Computed values

BeMn₆Ti₂Hf₂Si [P3̄m1]
functional: r2SCAN
volume per atom: 15 Å³ per atom

SnCuW₂ [P3m1]
functional: r2SCAN
volume per atom: 18 Å³ per atom

TlBiTe₂ (thallium bismuth telluride) [R3̄m]
functional: r2SCAN
volume per atom: 36 Å³ per atom

Ni13Pt2 [P-1]
functional: r2SCAN
volume per atom: 12 Å³ per atom

TiY₂N₂ [Pbcm]
functional: r2SCAN
volume per atom: 15 Å³ per atom

SnIrS4 [P63/mmc]
functional: r²SCAN+rVV10
volume per atom: 20 Å³ per atom

NiCo₃Ta₂ [R3̄m]
functional: r2SCAN
volume per atom: 13 Å³ per atom

MgIn₂Te₄ (magnesium indium telluride) [I4̄2m]
functional: r²SCAN+rVV10
volume per atom: 35 Å³ per atom

OsRhYS₅ [P2], spin-restricted
functional: r²SCAN+rVV10
volume per atom: 18 Å³ per atom

In₂TiGe [P2₁/c]
functional: r2SCAN
volume per atom: 21 Å³ per atom

Cu₂WV [P2₁/m]
functional: r2SCAN
volume per atom: 13 Å³ per atom

MnVSiO5 [Cc]
functional: HSE06
volume per atom: 12 Å³ per atom

Ba2CaMnSe4 [P4/mmm]
functional: r2SCAN
volume per atom: 31 Å³ per atom

AgF₂ (silver(II) fluoride) [P4₁2₁2]
functional: PBE0
volume per atom: 15 Å³ per atom
measured: AgF2 (Pbca): volume = 13.59 Å³/atom (diffraction)

Ga₇Ge₂ [Amm2]
functional: r2SCAN
volume per atom: 21 Å³ per atom

Ni₉N [R3]
functional: r2SCAN
volume per atom: 10 Å³ per atom

Ge₂WSe₇ [P2]
functional: r²SCAN+rVV10
volume per atom: 27 Å³ per atom

rutile-type iridium oxide
functional: PBEsol
volume per atom: 11 Å³ per atom
measured: volume = 10.68 Å³/atom (diffraction)

MnVSiO4 [Pnma]
functional: r²SCAN+U
volume per atom: 11 Å³ per atom

SnLa₂O₅ [C2/c]
functional: r²SCAN+rVV10
volume per atom: 14 Å³ per atom

AlInCo₂O₆ [C2]
functional: r²SCAN+U
volume per atom: 10 Å³ per atom

Ga₅Rh₂Co₂Li₂ [Cmcm]
functional: r2SCAN
volume per atom: 13 Å³ per atom

Ge5OSe4 [P-3]
functional: r²SCAN+rVV10
volume per atom: 22 Å³ per atom

GeTeSe [P2₁/c]
functional: r²SCAN+rVV10
volume per atom: 34 Å³ per atom

GaCoSe₃ [P3̄m1]
functional: r²SCAN+rVV10
volume per atom: 20 Å³ per atom

In₂SbSe₅ [Pm]
functional: r²SCAN+rVV10
volume per atom: 27 Å³ per atom

Mo₂SrO₄ [P1̄]
functional: r2SCAN
volume per atom: 13 Å³ per atom

GaCo₂BiO₅ [P1̄]
functional: r²SCAN+U+rVV10
volume per atom: 12 Å³ per atom

Sn₃Hf₄Ni₅Ac₄Sb₂F₁₀ [P3m1]
functional: HSE06
volume per atom: 17 Å³ per atom

ZrSc₃N [P2/m]
functional: r2SCAN
volume per atom: 19 Å³ per atom

PdScGe [P6̄2m]
functional: r2SCAN
volume per atom: 17 Å³ per atom

VSnPt₂Se₆ [Pm]
functional: r²SCAN+rVV10
volume per atom: 22 Å³ per atom